Simulation summary

We ran RS-DDH on scandium sesquisulfide (C2/m) and found that its computed band gap is 1.96 eV. As measured, Sc2S3 (Fddd) has a band gap of 2.78 eV.
We ran DFT (LDA) on 3R-gallium(II) selenide (+1% uniaxial strain along [1-100]) and found that its computed band gap is 0.67 eV. When unstrained GaSe (R3m) is measured, the band gap is 2.01 eV (295 K, photoluminescence peak).
We ran r²SCAN+D3(BJ) on Nb₂O₂IBr₃ (P1) (+2% uniaxial strain along [010]) and found that its longest distance from O to its first shell of neighbours is 2.057 Å and its mean transverse strain is -0.547 %.
We ran DFT-PBEsol on A15 Nb₃Rh and found that its Poisson's ratio (Hill average) is 0.315, its longitudinal speed of sound in a polycrystal is 6.007 km/s, its transverse speed of sound in a polycrystal is 3.121 km/s and its elastic Debye temperature is 407.3 K.
We ran rev-vdW-DF2 on CsSn2F5 (I4/mmm) and found that its formation energy is -2.54 eV per atom.
When PtNi₂Co₃ (P4/mmm) is calculated with DFT-PBEsol, the magnetic moment is 1.14 μB per atom.
We ran N12 on Y₂ZrCu₃ (P3̄m1) and found that its formation energy is -0.08 eV per atom.
When Cu₃BiS₄ (P4̄3m) is calculated with DFT-PBEsol, the Poisson's ratio (Hill average) is 0.404, the longitudinal speed of sound in a polycrystal is 4.253 km/s, the transverse speed of sound in a polycrystal is 1.707 km/s and the elastic Debye temperature is 213.1 K.
When open-framework Si (Si24) (Cmcm) (-0.5% biaxial strain in the (010) plane) is calculated with DFT-PBEsol, the lowest optical phonon at the zone centre (negative if imaginary) is 52.94 cm⁻¹.
When Ag₅Sn (R32) (+1.2% biaxial strain in the (10-10) plane) is calculated with DFT-r2SCAN (remark: without LO-TO splitting), the highest zone-center phonon is 148 cm⁻¹.
When TiAuAl₂ (P4/mmm) is calculated with DFT-HSE06, the formation energy is -0.53 eV per atom.
When GaBNAs (P6̄m2) (-0.5% biaxial strain in the (0001) plane) is calculated with r²SCAN+D3(BJ), the strain normal to the (0001) plane is 0.087 %.
We ran DFT-HSE06 on Sn₂Pb₂CGe₃ (Pmm2) and found that its volume is 26.5 Å³ per atom.
We ran PBEsol+D3(BJ) on Mg₂Zn₃HgO₆ (C2) and found that its computed band gap is 0.41 eV.
We ran DFT-PBEsol on PtNiGe (P4/nmm) and found that its elastic constant C33 is 351.6 GPa, its elastic constant C44 is 22.96 GPa, its Drude plasma energy (mean over directions) is 3.471 eV, its Drude plasma energy (in the basal plane) is 3.630 eV, its Drude plasma energy (along c) is 3.128 eV and its resistivity times mean free path, ρλ (mean over directions) is 28.90 10⁻¹⁶ Ω m².
When Au₂TiF₆ (P3̄1m) is calculated with LDA+U, the volume is 12.9 Å³ per atom.
We ran DFT-PBEsol on NaBiOTe (P4/nmm) and found that its bulk modulus is 56 GPa.
We ran DFT (LDA) on Zn₂OS (I4̄2d) and found that its elastic constant C33 is 151.4 GPa, its elastic constant C44 is 61.71 GPa, its Poisson's ratio (Hill average) is 0.349, its longitudinal speed of sound in a polycrystal is 5.788 km/s, its transverse speed of sound in a polycrystal is 2.784 km/s and its elastic Debye temperature is 380.4 K.
When TiNb₂Mo₃ (P4/mmm) is calculated with DFT-PBEsol, the elastic constant C33 is 323.5 GPa, the elastic constant C44 is 32.60 GPa, the Drude plasma energy (mean over directions) is 7.423 eV, the Drude plasma energy (in the basal plane) is 7.625 eV, the Drude plasma energy (along c) is 7.000 eV and the resistivity times mean free path, ρλ (mean over directions) is 5.782 10⁻¹⁶ Ω m².
We ran PBEsol+SOC on YTa₂Si₂C (P4/mmm) and found that its density of states within about 0.2 eV of the Fermi level is 0.464 states/eV per atom.
When In2Ga2Sb3As (P3m1) is calculated with OFR2, the volume is 29.8 Å³ per atom.
When ordered Cd₀.₄Hg₀.₆Se (R3m) is calculated with DFT-PBEsol, the volume is 28.6 Å³ per atom.
When AgPbSeF (P4/nmm) is calculated with DFT (LDA), the mean electronic relative permittivity is 10.99 and the long-wavelength refractive index (mean over directions) is 3.316.
When Sc₃BiSe₄Cl₄ (Cm) is calculated with MACE-MPA-0+D3(BJ) (machine-learned potential), the bulk modulus is 26 GPa.